DFT results

AlGaNbTi [No. 47], -2% biaxial strain in the (100) plane | PBEsol (remark: without LO-TO splitting) | ω_max(Γ): 339 cm-1
AlZn3 [No. 194] | PET-OMat-S (machine-learned potential) (remark: without LO-TO splitting) | ω_max(Γ): 268 cm-1
CaCu2SiTe4 [No. 121] | HSE06 (remark: without LO-TO splitting) | ω_max(Γ): 369 cm-1
Fe2MnNi [No. 123], at 2.5 GPa | HSE06 (remark: without LO-TO splitting) | ω_max(Γ): 300 cm-1
BiIPb2 [No. 166] | r²SCAN (remark: without LO-TO splitting) | ω_max(Γ): 82 cm-1
HgPb3Te4 [No. 6] | SevenNet-l3i5 (machine-learned potential) (remark: doubtful: it relaxed to a cell whose proportions differ from the given one's by over 8%; without LO-TO splitting) | ω_max(Γ): 140 cm-1
Be2PbS3 [P-3m1] | PBEsol (remark: without LO-TO splitting) | ω_max(Γ): 463 cm-1
Al3PtTi2 [No. 156] | EAM (force field) (remark: doubtful: it relaxed to a cell whose proportions differ from the given one's by over 8%; without LO-TO splitting) | ω_max(Γ): 293 cm-1
CaO8P2Sn [No. 12] | r²SCAN (remark: without LO-TO splitting) | ω_max(Γ): 1219 cm-1
CdCl4Cu2 [No. 111] | GFN1-xTB (tight binding) (remark: without LO-TO splitting) | ω_max(Γ): 255 cm-1
MgS4W [No. 13], -3% biaxial strain in the (100) plane | r²SCAN (remark: without LO-TO splitting) | ω_max(Γ): 463 cm-1
AgPbSb [No. 216] | r²SCAN (remark: without LO-TO splitting) | ω_max(Γ): 98 cm-1
BiLi2Rb [No. 166] | WC (remark: without LO-TO splitting) | ω_max(Γ): 377 cm-1
InP [No. 194], at 2 GPa | PBEsol (remark: without LO-TO splitting) | ω_max(Γ): 257 cm-1; vs observed: InP (F-43m): highest zone-centre phonon 304 cm⁻¹ (at room temperature, by Raman scattering, on a single crystal)
AtBa2CsO6 [No. 148] | BEEF-vdW (remark: without LO-TO splitting) | ω_max(Γ): 597 cm-1
Sn6SiO8 [F-43m], at 5 GPa | PBEsol (remark: without LO-TO splitting) | ω_max(Γ): 883 cm-1
Ba3NiO4 [No. 167], +2.4% uniaxial strain along [11-20] | PBEsol (remark: without LO-TO splitting) | ω_max(Γ): 597 cm-1
NbO4Sc [No. 216], on the lattice of AlNbO4 | HSE06 (remark: without LO-TO splitting) | ω_max(Γ): 1268 cm-1
delta′-NTi2, -2% biaxial strain in the (100) plane | GFN1-xTB (tight binding) (remark: without LO-TO splitting) | ω_max(Γ): 366 cm-1
O4Rb3V [No. 121], on the lattice of K3VO4 | LDA+U (remark: without LO-TO splitting) | ω_max(Γ): 873 cm-1
ordered NbAs0.25P0.75 [No. 5] | PET-OMat-S (machine-learned potential) (remark: without LO-TO splitting) | ω_max(Γ): 380 cm-1
chalcopyrite CdSnAs2 [I-42d] | LDA (remark: doubtful: differences from other cells or methods may come from unequal k-meshes, smearings or other settings; without LO-TO splitting) | ω_max(Γ): 227 cm-1
NTi6 [No. 162] | PBEsol (remark: without LO-TO splitting) | ω_max(Γ): 575 cm-1
ordered TiTa0.5Nb0.5C2 [No. 99] | PBEsol (remark: without LO-TO splitting) | ω_max(Γ): 668 cm-1